| compound | symmetry | method | volume [Å^3/atom] | lab value |
|---|---|---|---|---|
| Mg₂CrRuO₆ | R3, No. 146 | r2SCAN+U | 10.1 | - |
| A15 Ta₃Sn | - | r2SCAN | 18.5 | volume = 18.36 Å³/atom (diffraction) |
| RuRhInSb₄ | P2₁/c, No. 14 | r2SCAN+rVV10 | 22.7 | - |
| PbB₄O₇ | Pmn2₁, No. 31 | r2SCANh | 8.5 | volume = 8.58 Å³/atom (293 K, diffraction) |
| BaTeO₂(SO₄) | P2₁/c, No. 14 | r2SCAN | 16.0 | - |
| NiCoTe₃ | I4₁/amd, No. 141 | r2SCAN+rVV10 | 21.9 | - |
| SrHfSnS5 | C2/m | r2SCAN | 23.3 | - |
| Co₃FeF₁₂ | P1̄, No. 2 | r2SCAN+U | 14.2 | - |
| Mg2Ru2O7 | I4122 | r2SCAN | 11.1 | - |
| FeHfNS₂ | R3̄m, No. 166 | r2SCAN+rVV10 | 15.4 | - |
| Au₂RuMoO₆ | P2₁/m, No. 11 | r2SCAN | 16.5 | - |
| AuCrGeTe₅ | Pm, No. 6 | r2SCAN+rVV10 | 27.8 | - |
| Fe7SiO12 | Fdd2 | r2SCAN+U | 10.5 | - |
| AlTaWO7 | P21/c | r2SCAN+rVV10 | 10.6 | - |
| Cr2CN | C2/m | r2SCAN | 8.9 | - |
| LaMnFeCrN₄ | P1, No. 1 | r2SCAN | 12.5 | - |